1. triclinic RbC2O2 in P-1, triclinic, As substituting for C, substitution level 1/12: SCAN calculated max. energy gap near E_F 1.944 eV, calculated gap between the highest occupied and lowest unoccupied levels 0.772 eV
2. orthorhombic CoPSe (cobalt phosphoselenide) in Pca21, orthorhombic: PBEsol calculated max. energy gap near E_F 0.763 eV, calculated gap between the highest occupied and lowest unoccupied levels 0.763 eV
3. monoclinic Cd5MgSeTe5 in Pm, monoclinic: HSE12 calculated max. energy gap near E_F 1.850 eV, calculated gap between the highest occupied and lowest unoccupied levels 1.850 eV
4. tetragonal BaZrO3 (barium zirconate) in I4/mcm, tetragonal, Na substituting for Zr, substitution level 1/8: DD-PBE0 calculated max. energy gap near E_F 3.782 eV, calculated gap between the highest occupied and lowest unoccupied levels 0.000 eV, net spin magnetic moment per cell 3 μ_B, largest on-site spin moment 0.458 μ_B; vs expt.: undoped BaZrO3 (perovskite, Pm-3m): band gap 5.0 eV (powder, optical spectroscopy)